First-principles data

We ran DFT (PBEsol) on Cd$_{4}$SSe$_{2}$Te (No. 115) and found that its average volume per atom is 28 Å³/atom.
We ran HISS+SOC on BaZn$_{2}$Ge$_{2}$ (No. 139) and found that its average volume per atom is 22 Å³/atom.
When TaNb3Ni2 (Amm2) (-1.6% biaxial strain in the (100) plane) is calculated with PET-MAD-S 1.6 (machine-learned potential), the average volume per atom is 15 Å³/atom.
As measured, HfCo2Sn (Fm-3m) has a volume of 15.03 Å³/atom (diffraction). We ran vdW-DF-cx on Heusler HfCo$_{2}$Sn and found that its average volume per atom is 15 Å³/atom.
We ran HSE06 hybrid DFT on ScCuRhSi$_{2}$ (No. 22) and found that its average volume per atom is 15 Å³/atom.
When RhPdZnIn (No. 35) is calculated with PET-OMat-S (machine-learned potential) (remark: doubtful: it relaxed to a cell whose proportions differ from the given one's by over 8%), the average volume per atom is 16 Å³/atom.
When TaNbMo6 (Amm2) is calculated with r2SCAN meta-GGA, the average volume per atom is 16 Å³/atom.
We ran r2SCAN meta-GGA on RuNi (No. 164) and found that its average volume per atom is 12 Å³/atom.
We ran DFT (PBEsol) on Y$_{2}$LuAlO (No. 123) (at 15 GPa) and found that its average volume per atom is 18 Å³/atom.
We ran r2SCAN meta-GGA on ZnGa$_{2}$GeN$_{4}$ (No. 121) and found that its average volume per atom is 11 Å³/atom.
When ordered Cd$_{0.75}$Zn$_{0.25}$S (No. 121) is calculated with Stillinger-Weber (force field), the average volume per atom is 24 Å³/atom.
We ran SevenNet-l3i5 (machine-learned potential) on SrCo$_{2}$Sn$_{2}$ (No. 139) and found that its average volume per atom is 22 Å³/atom.
We ran r2SCAN meta-GGA on InGa$_{3}$P$_{2}$As$_{2}$ (No. 38) and found that its average volume per atom is 23 Å³/atom.
We ran DFT (PBEsol) on Ca3MgO4 (Cmmm) and found that its average volume per atom is 13 Å³/atom.
We ran SCAN on InSbS$_{4}$ (No. 82) and found that its average volume per atom is 28 Å³/atom.
We ran HSE06 hybrid DFT on stannite-type copper manganese tin sulfide and found that its average volume per atom is 21 Å³/atom.
We ran PBEsol+D3(BJ)+SOC on chlorogermane (No. 36) (at 4 GPa) and found that its average volume per atom is 12 Å³/atom.
We ran PBEsol+U on MnTiF6 (Fm-3m) (+1% uniaxial strain along [111]) and found that its average volume per atom is 16 Å³/atom.
We ran DFT-LDA on PdIr2Si2 (P-3m1) and found that its average volume per atom is 14 Å³/atom.
When La2Ga3Ge (Pmm2) is calculated with SOGGA11, the average volume per atom is 24 Å³/atom.
When unstrained NiGe (Pnma) is measured, the volume is 13.40 Å³/atom (diffraction). We ran SCAN+rVV10 on nickel germanide (No. 129) (-4.5% biaxial strain in the (110) plane) and found that its average volume per atom is 12 Å³/atom.
When Cu$_{2}$CdSnS$_{2}$Se$_{2}$ (No. 42) is calculated with HISS, the average volume per atom is 23 Å³/atom.
We ran HSE06 hybrid DFT on SrCaMgPAs (Cmc21) and found that its average volume per atom is 26 Å³/atom.
When Cs$_{2}$K$_{2}$Cd$_{4}$AsP$_{3}$ (No. 8) is calculated with PET-MAD-S 1.6 (machine-learned potential), the average volume per atom is 31 Å³/atom.
When BP (F-43m) is measured, the volume is 11.68 Å³/atom (diffraction). When boron phosphide (No. 136) is calculated with DFT-LDA, the average volume per atom is 12 Å³/atom.
When MgTiNiCu (No. 216) is calculated with DFT (PBEsol), the average volume per atom is 14 Å³/atom.
When SrBe2P2 (P-3m1) is calculated with PET-OMat-S (machine-learned potential), the average volume per atom is 18 Å³/atom.
In the lab, Sr2CuO3 (Immm) shows a volume of 14.54 Å³/atom (diffraction). We ran r2SCAN+rVV10 on distrontium cuprate (No. 71) and found that its average volume per atom is 14 Å³/atom.
When CaInAlTe$_{4}$ (No. 125) is calculated with r2SCANh+SOC, the average volume per atom is 34 Å³/atom.
We ran r2SCAN meta-GGA on ordered ZnSe$_{0.4}$Te$_{0.6}$ (No. 160) and found that its average volume per atom is 26 Å³/atom.
When Sr$_{4}$GeTeI$_{2}$ (No. 10) is calculated with TM, the average volume per atom is 38 Å³/atom.
We ran EAM (force field) on Ni$_{8}$AgAu (No. 10) and found that its average volume per atom is 12 Å³/atom.